Simulation summary

## SnFe₇ [I4/mmm], uniaxially strained by -1% along [001]
DFT (PBEsol) results
lattice constant a: 4.038 Å
lattice constant c: 11.78 Å
density: 8.811 g/cm³
mean distance to the nearest neighbour: 2.463 Å
shortest distance from Sn to its first shell of neighbours: 2.576 Å
longest distance from Sn to its first shell of neighbours: 2.943 Å

## C18H12 [C2/c], at 1 GPa
HSE06+D3 results
lattice constant a: 22.22 Å
lattice constant b: 5.900 Å
lattice constant c: 8.166 Å
density: 1.426 g/cm³
mean distance to the nearest neighbour: 1.146 Å
shortest distance from C to its first shell of neighbours: 1.078 Å
expt.: C18H12 (C2/c): b = 6.205 Å (synchrotron powder X-ray diffraction, on the paper's own axes)

## Pt₅IrMo₂ [Amm2], biaxial ε_∥ = +1%, (001) plane
DFT (r2SCAN) results
lattice constant a: 4.632 Å
lattice constant b: 5.555 Å
lattice constant c: 9.533 Å
density: 18.41 g/cm³
mean distance to the nearest neighbour: 2.708 Å
shortest distance from Mo to its first shell of neighbours: 2.749 Å

## HfSc₃N₄ [Cmmm], uniaxially strained by -1% along [001]
DFT (r2SCAN) results
lattice constant a: 6.388 Å
lattice constant b: 9.027 Å
lattice constant c: 3.153 Å
density: 6.746 g/cm³
mean distance to the nearest neighbour: 2.234 Å
shortest distance from N to its first shell of neighbours: 2.221 Å

## Sr2HfNbO6 [P4/mmm]
DFT (r2SCAN) results
lattice constant a: 4.068 Å
lattice constant c: 8.166 Å
density: 6.667 g/cm³
mean distance to the nearest neighbour: 2.199 Å

## C5H5NTe3 [P-1], at 3 GPa
rVV10 results
lattice constant a: 4.191 Å
lattice constant b: 6.900 Å
lattice constant c: 13.21 Å
density: 4.181 g/cm³
mean distance to the nearest neighbour: 1.413 Å
shortest distance from N to its first shell of neighbours: 1.382 Å

## Fe₂P₂O₇ [C2/m], uniaxially strained by +1% along [010]
hybrid DFT (HSE06) results
lattice constant a: 6.517 Å
lattice constant b: 8.062 Å
lattice constant c: 4.711 Å
density: 3.903 g/cm³
mean distance to the nearest neighbour: 1.614 Å
shortest distance from O to its first shell of neighbours: 1.516 Å

## Ni₆Fe₅Ge [Immm]
DFT (r2SCAN) results
lattice constant a: 3.583 Å
lattice constant b: 7.033 Å
lattice constant c: 10.78 Å
density: 8.608 g/cm³
mean distance to the nearest neighbour: 2.468 Å

## AlGaTe2 [Cm]
HSE06+D3 results
lattice constant a: 7.085 Å
lattice constant b: 12.27 Å
lattice constant c: 8.965 Å
density: 4.664 g/cm³
mean distance to the nearest neighbour: 2.564 Å
β of the conventional cell: 105.3 °

## KPrS2 [R-3m]
DFT (PBEsol) results
lattice constant a: 4.126 Å
lattice constant c: 21.76 Å
density: 3.791 g/cm³
expt.: a = 4.192, c = 21.892 Å

## SnGe2Si3N8 [Cc]
DFT (r2SCAN) results
lattice constant a: 8.103 Å
lattice constant b: 14.11 Å
lattice constant c: 5.880 Å
density: 4.549 g/cm³
mean distance to the nearest neighbour: 1.766 Å
β of the conventional cell: 91.69 °

## BaIrRhO6 [P312], at 2 GPa
DFT (r2SCAN) results
lattice constant a: 5.274 Å
lattice constant c: 5.458 Å
density: 6.674 g/cm³
mean distance to the nearest neighbour: 2.020 Å
shortest distance from O to its first shell of neighbours: 1.938 Å
longest distance from O to its first shell of neighbours: 1.957 Å

## V₂FeTeS₅ [Cm]
rVV10 results
lattice constant a: 12.55 Å
lattice constant b: 3.168 Å
lattice constant c: 9.697 Å
density: 4.283 g/cm³
mean distance to the nearest neighbour: 2.350 Å
β of the conventional cell: 116.3 °

## Bi₄Au₃La₃ [I4̄3d]
DFT (r2SCAN) results
lattice constant a: 10.39 Å
density: 10.91 g/cm³
mean distance to the nearest neighbour: 2.999 Å

## Co4Ni5Pt [Amm2]
DFT (PBEsol) results
lattice constant a: 3.508 Å
lattice constant b: 3.506 Å
lattice constant c: 17.77 Å
density: 11.00 g/cm³
mean distance to the nearest neighbour: 2.454 Å

## SeBr₃ [Cm], under 2 GPa pressure
HSE06+D3 results
lattice constant a: 6.476 Å
lattice constant b: 11.03 Å
lattice constant c: 6.834 Å
density: 4.622 g/cm³
mean distance to the nearest neighbour: 2.449 Å
shortest distance from Br to its first shell of neighbours: 2.362 Å